Simulation summary

formula; space group; case; experiment; functional; remark; result
Cs₂SeN₂; R-3m, no. 166; -; -; DD-r²SCANH; -; calculated band gap 2.52 eV
GaZr₂Sb₃; P-4m2, no. 115; -; -; HSE; -; formation energy from the elements -0.70 eV per atom
BaZnGa2Mg; I-4m2; -; -; BEEF-vdW; -; average volume per atom 24.8 A^3/atom
RuNb₂; P-3m1, no. 164; -; -; GGA-PBEsol; -; "C33 341.8 GPa; C44 117.8 GPa; Voigt-Reuss-Hill Poisson ratio ν_VRH 0.320; isotropic aggregate VP 6.058 km/s; polycrystalline transverse sound velocity 3.118 km/s; Debye temperature ΘD from the average sound velocity 412.5 K"
NiAgCu2; P2/m; -; -; r²SCAN; -; calculated band gap 0.00 eV
SnSrF₆; Fm-3m, no. 225; -; -; HSE; -; calculated minimum vertical band gap 8.040 eV
HfH₂Se₂; C2/m, no. 12; -; -; rVV10; -; average volume per atom 21.2 A^3/atom
Y2Rh3Cu; R-3m; -; -; GGA-PBEsol; -; "lowest optical phonon frequency at Γ (imaginary shown as negative) 70.04 cm⁻¹; phonon-limited basal-plane resistivity at 300 K 27.68 μΩ·cm; c-axis electron-phonon resistivity at 300 K 27.02 μΩ·cm; electron-phonon coupling strength λ 0.374; electron mean free path at 300 K 4.523 nm"
perovskite ScGdO₃; -; -3% [001] uniaxial strain; unstrained ScGdO3 (Pnma): highest zone-centre phonon = 669 cm⁻¹ (single crystal, polarized Raman scattering at room temperature); r²SCAN; without LO-TO splitting; highest Γ-point phonon frequency 672 cm⁻¹
TaNa₂CsS₄; I-42m, no. 121; -; -; HSE; -; "unit cell dimension a 7.270 Å; c lattice constant 9.089 Å; theoretical density 3.374 g/cm^3; average nearest-neighbour interatomic distance 2.573 Å; average distance from Na to its 4 nearest neighbors 2.834 Å"
Zn₂CdBeTe₄; R3m, no. 160; -; -; GGA-PBEsol; -; Debye temperature ΘD from the average sound velocity 217.3 K
Y2CuGa; P4/mmm; -; -; MACE-MPA-0 (machine-learned potential); -; formation energy from the elements -0.44 eV per atom
Zn3InAlSeS5; R3; -; -; PET-OMat-S (machine-learned potential); -; "Voigt–Reuss–Hill shear modulus 19.24 GPa; VRH-averaged elastic modulus E 50.26 GPa; C11 67.22 GPa; C12 33.31 GPa; C13 22.03 GPa; C33 102.4 GPa"
SnMg₂O₄; Cmc2₁, no. 36; -; -; MACE-MPA-0+D3(BJ) (machine-learned potential); -; formation energy from the elements -2.45 eV per atom
BeSiSb₂; I-42d, no. 122; -; -; r²SCAN+SOC; -; harmonic average of the effective mass of holes over crystal directions 0.159 mₑ
AlGaNiCu; P4mm, no. 99; -; -; DFT-LDA; -; "average DOS within approximately ±0.2 eV of the Fermi level 0.227 states/eV per atom; average vF 8.976 10⁵ m/s"